Q: What does DFT (LDA) give for monoclinic BrCa₂ClO₂ (C2/m, No. 12)?
A: The heat of formation is -2.56 eV atom⁻¹.

Q: What does DFT-PBEsol give for orthorhombic AlAs₃GaY (C222₁, No. 20)?
A: The heat of formation is -0.46 eV atom⁻¹.

Task: estimate the DFT-PBEsol result for LaCd3Al2 (P6/mmm).
Answer: heat of formation -0.18 eV atom⁻¹

Task: estimate the DFT (LDA) result for monoclinic CdLi₂S₃SiTe (Cm, No. 8) (remark: doubtful: it includes the strain energy of another functional's geometry).
Answer: heat of formation -0.89 eV atom⁻¹

Task: estimate the DFT-PBEsol result for triclinic Cd₂Mg₄SeTe₅ (P1, No. 1).
Answer: heat of formation -0.72 eV atom⁻¹

Task: estimate the DFT-HSE06 result for monoclinic PdPtSi₄Zr₄ (C2/m, No. 12).
Answer: heat of formation -1.12 eV atom⁻¹

Q: What does PET-OMat-S (machine-learned potential) give for hexagonal NbRbTe₂ (P6̄m2, No. 187)?
A: The heat of formation is -0.62 eV atom⁻¹.

Q: What does optPBE-vdW give for trigonal MoS₃TeW (P3m1, No. 156)?
A: The heat of formation is -0.69 eV atom⁻¹.

Task: estimate the DFT-PBEsol result for Mg2AgZnHg2 (C2/m).
Answer: heat of formation -0.12 eV atom⁻¹

Task: estimate the DFT-r2SCAN result for tetragonal LiMg₂NTe (P4/mmm, No. 123).
Answer: heat of formation -0.93 eV atom⁻¹

Q: What does DFT-HSE06 give for TaTi3Si2Ge2 (Pm) (remark: doubtful: it includes the strain energy of another functional's geometry)?
A: The heat of formation is -0.61 eV atom⁻¹.

Task: estimate the DFT (LDA) result for cubic Co₄FeTi₃ (Im3̄m, No. 229) (remark: doubtful).
Answer: heat of formation -0.33 eV atom⁻¹

Task: estimate the PET-OMAD-S (machine-learned potential) result for rhombohedral Hf₂Sn₃W (R3̄m, No. 166).
Answer: heat of formation 0.17 eV atom⁻¹

Q: What does DFT-PBEsol give for trigonal SSr₃Te₂ (P3̄m1, No. 164)?
A: The heat of formation is -1.86 eV atom⁻¹.

Q: What does optB88-vdW give for Zr2Ir3Cd2 (R-3m) (remark: doubtful: it includes the strain energy of another functional's geometry)?
A: The heat of formation is -0.56 eV atom⁻¹.

Q: What does MACE-MPA-0 (machine-learned potential) give for Heusler Co₂FeGe (Fm3̄m, No. 225)?
A: The heat of formation is -0.16 eV atom⁻¹.
As measured, it has a formation enthalpy of -46.39 kJ/mol, or -0.1202 eV/atom (powder, 298 K, high-temperature direct synthesis calorimetry).

Q: What does DFT-r2SCAN give for CsLiCd3O4 (Cm)?
A: The heat of formation is -1.36 eV atom⁻¹.

Q: What does PET-OMAD-S (machine-learned potential) give for MgSc3N (Pm-3m)?
A: The heat of formation is -0.92 eV atom⁻¹.

Q: What does MS-B86bl give for rhombohedral CdPb₃S₅Sn (R3m, No. 160) (remark: doubtful: it includes the strain energy of another functional's geometry)?
A: The heat of formation is -0.39 eV atom⁻¹.

Task: estimate the DFT-PBEsol result for TaZr2 (P6/mmm).
Answer: heat of formation 0.15 eV atom⁻¹

Q: What does rVV10 give for tetragonal H₂LiN (P4̄2₁m, No. 113)?
A: The heat of formation is -0.54 eV atom⁻¹.
As measured, H2LiN (I-4) has a formation enthalpy of -179.5 kJ/mol (powder, 298.15 K, National Bureau of Standards selected thermochemical value).

Task: estimate the r2SCAN+D3(BJ)+SOC result for Rh3Sb (P63/mmc).
Answer: heat of formation -0.24 eV atom⁻¹

Q: What does DFT (LDA) give for tetragonal CaLuS₂ (P4/mmm, No. 123)?
A: The heat of formation is -2.20 eV atom⁻¹.

Q: What does DFT (LDA) give for hexagonal AsCuY (P6₃/mmc, No. 194)?
A: The heat of formation is -0.96 eV atom⁻¹.

Task: estimate the SCAN result for monoclinic Cl₄In₂RbTl (P2/m, No. 10) (remark: doubtful: it includes the strain energy of another functional's geometry).
Answer: heat of formation -1.28 eV atom⁻¹

Task: estimate the r2SCAN+SOC result for orthorhombic As₂Sc₃Se (Immm, No. 71).
Answer: heat of formation -1.75 eV atom⁻¹

Task: estimate the DFT-PBEsol result for tetragonal ordered Mg₀.₅Hg₁.₅La (P4/mmm, No. 123).
Answer: heat of formation -0.49 eV atom⁻¹

Task: estimate the SevenNet-0 (machine-learned potential) result for tetragonal Li₂NaNbSe₄ (I4̄2m, No. 121).
Answer: heat of formation -0.96 eV atom⁻¹

Q: What does rev-vdW-DF2 give for L12 Co₃Ta?
A: The heat of formation is -0.28 eV atom⁻¹.

Task: estimate the SOGGA result for tetragonal As₂Ba₂Mn₃O₂ (I4̄m2, No. 119).
Answer: heat of formation -1.28 eV atom⁻¹

Q: What does OFR2 give for V2MoN3 (R32)?
A: The heat of formation is -1.18 eV atom⁻¹.

Q: What does DFT (LDA) give for tetragonal AgCuGa₄ (P4/mmm, No. 123)?
A: The heat of formation is -0.06 eV atom⁻¹.